Computed values

r2SCAN gives AgHgAsO4 (space group No. 43) a calculated minimum direct energy gap of 0.55 eV.

HSE06 gives Zn2Ge3O8 (space group P4332) a calculated minimum direct energy gap of 4.63 eV.

r2SCAN+U predicts that yttrium vanadium oxide (Y3VO6) (space group No. 36) has a calculated minimum direct energy gap of 1.81 eV.

HSE06 gives Li2GeO3 (space group Cmc21) a calculated minimum direct energy gap of 5.72 eV and a bandgap calculated with spin–orbit coupling (SOC) of 5.67 eV. In experiments on it, the optical gap is 6.0 eV.

HSE06 predicts that Ni2FeSbO6 (space group No. 146) has a calculated minimum direct energy gap of 3.39 eV, a bandgap calculated with spin–orbit coupling (SOC) of 3.33 eV, a density of 6.24 g/cc and a decomposition energy (negative if stable) of 22 meV/atom.

HSE06 predicts that ordered Hf0.25Zr0.75O2 (space group No. 1) has a calculated minimum direct energy gap of 5.75 eV.

HSE06 gives NdTeF (space group P4/nmm) (remark: 4f levels left out) a calculated minimum direct energy gap of 1.14 eV.

HSE06 predicts that Bi4Si3O12 (space group I-43d) has a calculated minimum direct energy gap of 5.40 eV and a bandgap calculated with spin–orbit coupling (SOC) of 4.73 eV. Experiment gives it an optical gap of 4.35 eV (single crystal, transmission cut-off wavelength).